Benchmark for Heusler Co2TiAl (Fm-3m)

Net moment: calculated: revPBE+D3 0.25 μB/atom; vdW-DF3-opt2 0.247 μB/atom; DFT-PBE 0.25 μB/atom; revTPSS 0.25 μB/atom; SOGGA 0.242 μB/atom; DFT-r2SCAN 0 μB/atom; BEEF-vdW 0.25 μB/atom; optB88-vdW 0.25 μB/atom; PBE+D3 0.25 μB/atom; DFT (LDA) 0.147 μB/atom; OFR2 0.25 μB/atom; RPBE 0.25 μB/atom; PBEsol+SOC 0.244 μB/atom; DFT-PBEsol 0.242 μB/atom | lab: 0.185 μB (saturation moment per atom); 0.177 μB (saturation moment per atom, L2_1); 0.1875 μB (saturation moment per atom, 5 K, SQUID magnetometry); 0.175 μB (saturation moment per atom, L2_1)
Lattice constant a: calculated: r2SCAN0 5.894 Å; PBE0 5.876 Å; r2SCAN+D3 5.786 Å; vdW-DF3-opt2 5.789 Å; vdW-DF2 5.924 Å; DFT (LDA) 5.697 Å; r2SCAN+D4 5.804 Å; DFT-HSE06 5.879 Å; DFT-PBE 5.829 Å; optB88-vdW 5.815 Å; PBE+D3 5.762 Å; DFT-PBEsol 5.759 Å; DFT-r2SCAN 5.799 Å; BEEF-vdW 5.847 Å | lab: 5.847 Å; 5.848 Å (L2_1)
Formation energy: calculated: DFT-r2SCAN -0.605 eV/atom; DFT (LDA) -0.675 eV/atom; RPBE -0.592 eV/atom; PBE0 -0.654 eV/atom; DFT-PBEsol -0.636 eV/atom; PET-OMat (a learned potential that was trained on PBE), at its own relaxed structure and not DFT's -0.624 eV/atom; B3LYP -0.654 eV/atom; BEEF-vdW, with its ensemble's spread -0.599 eV/atom; PET-OMATPES (a learned potential that was trained on r2SCAN), at its own relaxed structure and not DFT's -0.622 eV/atom; vdW-DF3-opt2 -0.639 eV/atom; DFT-PBE -0.619 eV/atom; DFT-HSE06 -0.625 eV/atom; HSEsol -0.644 eV/atom; optB88-vdW -0.643 eV/atom | lab: -220 kJ/mol, or -0.57 eV/atom (formation enthalpy, powder, 298 K, high-temperature direct synthesis calorimetry)